Simulation summary

[DFT-PBEsol] PtNiSi2 (space group No. 31): a = 3.486 Å, unit cell dimension b = 5.345 Å, c = 5.773 Å, mass per unit volume = 9.570 g cm⁻³, mean distance to the closest neighbouring atom = 2.345 Å, minimum atomic pair distance r_min = 2.342 Å
[DFT-PBEsol] Hf2ZrC3 (space group No. 71): average DOS within approximately ±0.2 eV of the Fermi level = 0.146 states/eV per atom
[DFT-PBEsol] Mg2CdZnS2O2 (space group Pm) (remark: doubtful): low-frequency dielectric constant = 10.0
[DFT-PBEsol] NbSSe, Br on the Se site (Br_Se) in a sheet, 8.33% Br: average DOS within approximately ±0.4 eV of the Fermi level = 0.611 states/eV per atom
[PET-OMat-S (machine-learned potential)] Pt5InPb (space group P4/mmm), neutral Pb vacancy, 28-atom cell, from the pure elements: energy of formation = 3.20 eV
[bond-order (force field)] zinc-blende CdSe (space group No. 216): volume per atom = 27.6 Å^3/atom; vs experiment: CdSe (P63mc): volume 28.05 Å³/atom (diffraction)
[DFT (LDA)] cubic BaSnO3 (space group No. 221): theoretical energy band gap = 0.98 eV; vs experiment: band gap 3.0 eV (perovskite, approximate)
[DFT-PBEsol] ZrTiN2 (space group No. 166), (11-20)-oriented surface, 9.3 Å film (remark: doubtful): average DOS within approximately ±0.2 eV of the Fermi level = 0.343 states/eV per atom
[DFT-PBEsol] alpha-Ga4GeO8 (space group C2/m), neutral O vacancy (next to 1 Ga and 2 Ge), 26-atom cell, from the pure elements: energy of formation = 4.34 eV
[DFT-r2SCAN] Ge: GH = 55.04 GPa, Hill Young's modulus EH = 131.2 GPa, second-order elastic constant C11 = 125.6 GPa, second-order elastic constant C12 = 43.66 GPa, second-order elastic constant C44 = 67.09 GPa, Poisson's ratio from the Hill-averaged bulk and shear moduli = 0.192; vs experiment: shear modulus 54.5 GPa (isotropic aggregate from single-crystal data), Young's modulus 141 GPa (single crystal), C11 129.2 GPa (single crystal, 273 K, high purity), C12 49.4 GPa (298 K), C44 67 GPa (diamond, single crystal), Poisson's ratio 0.28
[PW91] CdHgSTe (space group No. 156), (11-20)-oriented surface, 6.5 Å film: electron affinity (EA) = 3.99 eV
[PBE0@PBE] 1T-GeI2, ultrathin sheet, 1 layer: theoretical energy band gap = 3.57 eV; vs experiment: bulk GeI2 (P-3m1): band gap 2.59 eV (optical measurement)
[DFT-r2SCAN] LaCuGa3 (space group No. 107), neutral vacant La site (Va_La), 25-atom cell: average outward breathing displacement of the defect's nearest neighbours = -0.038 Å, largest atomic shift in the host crystal = 0.106 Å
[DFT (LDA)] Ta2O5 (space group No. 59): theoretical largest energy gap near the Fermi level = 2.157 eV, theoretical energy separation between the highest filled and lowest empty states = 2.157 eV; vs experiment: Ta2O5 (phase not stated): band gap 4.2 eV (300 K)
[rev-vdW-DF2] SnSc2Te4 (space group No. 166), neutral Sc antisite on the Sn site (Sc_Sn), 28-atom cell: average outward breathing displacement of the defect's nearest neighbours = -0.135 Å, largest atomic shift in the host crystal = 0.137 Å
[DFT-PBEsol] Ag3CuSn2 (space group No. 71), (010)-oriented surface, 4.2 Å film: work function Φ = 4.17 eV
[DFT-PBE] CdHg4S5 (space group No. 22): a = 5.992 Å, unit cell dimension b = 5.993 Å, c = 29.89 Å, mass per unit volume = 6.652 g cm⁻³, mean distance to the closest neighbouring atom = 2.590 Å, average bond length from Cd to its 4 closest atoms = 2.574 Å
[SevenNet-l3i5 (machine-learned potential)] Ti2PBr (space group No. 187) (remark: doubtful: it relaxed to a cell whose proportions differ from the given one's by over 8%): volume per atom = 16.4 Å^3/atom
[optB86b-vdW] SiGe (space group No. 8), neutral vacant Ge site (Va_Ge) (site 1 of 6), 36-atom cell, Ge-rich (remark: doubtful: it includes the strain energy of another functional's geometry): energy of formation = 2.76 eV
[DFT-r2SCAN] Na3SbO4 (space group No. 218): a = 6.196 Å
[DFT-PBE] Al2AsSb (space group No. 160), neutral H interstitial (H_i), 28-atom cell: theoretical largest energy gap near the Fermi level = 0.610 eV, theoretical energy separation between the highest filled and lowest empty states = 0.000 eV
[PET-OMat-S (machine-learned potential)] CsKBr2 (space group No. 166), (11-20)-oriented surface, 5.0 Å film: surface energy σ = 0.14 J m-2
[DFT-PBE] Al2AsP (space group P3m1): a = 3.967 Å, c = 6.518 Å, mass per unit volume = 2.988 g cm⁻³, mean distance to the closest neighbouring atom = 2.414 Å, minimum atomic pair distance r_min = 2.396 Å
[PET-OMat-S (machine-learned potential)] zinc-blende CdS (space group No. 216): longitudinal wave velocity of the polycrystalline aggregate = 4.129 km/s, shear sound speed (polycrystalline) = 2.009 km/s, Debye characteristic temperature from elastic data = 226.4 K; vs experiment: CdS (P63mc): Debye temperature 216 K (calorimetric, low-temperature limit, T = 0; Mn impurity present); CdS (hexagonal, class 6mm, P63mc): transverse speed of sound 1800 m/s (piezoelectrically stiffened shear mode v4D); CdS (hexagonal, point group 6mm, P63mc): longitudinal speed of sound 4500 m/s (single crystal, extensional mode)